Simulation summary

1. AsMgPSi (Cc, No. 9), light: lamp, lifetime: 1, gap: HSE06, bands: semilocal: AMSET (on r2SCAN's bands) electron mobility μn in the solar cell 394.8 cm² V⁻¹ s⁻¹, μp in the cell 277.7 cm² V⁻¹ s⁻¹
2. 6H-A Ba3NiO9Sb2: r2SCAN calculated density 6.68 g/cm3, energy above the lowest-energy combination of other phases -27 meV/atom, cohesive energy Ec 5.02 eV/atom [expt.: Ba3NiO9Sb2 (hexagonal elpasolite, P63mc): density 6.64 g/cm³]
3. P2S3 (C2/m): r2SCAN+rVV10 enthalpy of formation -0.03 eV/atom [expt.: P2S3 (phase not stated): formation enthalpy -80 kJ/mol, or -0.166 eV/atom]
4. Bi2O5S (P1, No. 1): r2SCAN+rVV10 calculated density 7.82 g/cm3, energy above the lowest-energy combination of other phases 106 meV/atom, cohesive energy Ec 4.18 eV/atom
5. B3LaO10Sr4 (Cm, No. 8): the RPA on formation and cohesion (on r2SCAN's orbitals) RPA-calculated E_form -3.19 eV/atom
6. Ag4Sb2O5 (Pnna): HSE06 theoretical VBM–CBM gap 2.82 eV
7. Ba3GaO5 (I4/mcm), (100) surface: r2SCAN surface energy γ 0.55 J/m²
8. SSeY2 (R3m, No. 160), (01-18)-oriented surface: r2SCAN surface energy γ 0.97 J/m²
9. KMgPO4·H2O (Pmn2_1, No. 31): the RPA on the volume (on r2SCAN's orbitals) equilibrium volume V0 within the random phase approximation (RPA) 10.89 Å3/atom [expt.: volume 10.95 Å³/atom (224 K, diffraction)]
10. O4PbTi (I4_1md, No. 109): r2SCAN+DMFT at 600 K proportion of the DMFT states at the poorer bandgap edge belonging to one kind of magnetic ion 0.00 %
11. Mn5O13Sr5 (P4/m, No. 83): r2SCAN+U calculated density 5.40 g/cm3, energy above the lowest-energy combination of other phases 4 meV/atom
12. BaSm2Te4 (Pnma, No. 62): r2SCAN+rVV10 shear modulus 20 GPa, Young's modulus 52 GPa
13. Fe4Ni5 (I4/mmm, No. 139), (0 0 1)-oriented surface: r2SCAN surface energy γ 2.40 J/m²
14. antifluorite dimagnesium germanide (Fm-3m, No. 225): r2SCAN0 theoretical VBM–CBM gap 1.28 eV [expt.: band gap 0.54 eV (antifluorite, 298 K, indirect)]
15. F7ScSr2 (P2_1/c, No. 14): r2SCAN+rVV10 V/N 13.4 Å3/atom
16. Co2Cu3Ni6 (R-3m, No. 166): r2SCAN (remark: the magnetic order is undecided) magnetic moment 0.66 Bohr magnetons per atom
17. ilmenite CoMnO3: r2SCAN bulk elastic modulus 204 GPa
18. CeNi6Zn6 (Immm, No. 71): revTPSS enthalpy of formation -0.26 eV/atom
19. orthorhombic Ni3Sb: anisotropic Eliashberg theory in PBEsol Tc obtained by solving the anisotropic Eliashberg equations 0.0 K
20. Mo2Si (I4/mcm, No. 140): r2SCAN V/N 14.4 Å3/atom
21. Cu2BeI4 (I-42m): the RPA on the volume (on r2SCAN's orbitals) equilibrium volume V0 within the random phase approximation (RPA) 29.05 Å3/atom
22. Ge5Mn12 (R32, No. 155), (11-20)-oriented surface: r2SCAN surface energy γ 1.35 J/m²
23. S2ScY (R-3m, No. 166): the RPA on formation and cohesion (on r2SCAN's orbitals) E_coh (RPA) 5.56 eV/atom, RPA-calculated E_form -2.14 eV/atom
24. AgCd2GaSe4 (I-42m, No. 121): AFQMC on cohesion (against r2SCAN+rVV10) cohesive energy correction ΔE_coh from AFQMC -0.12 eV/atom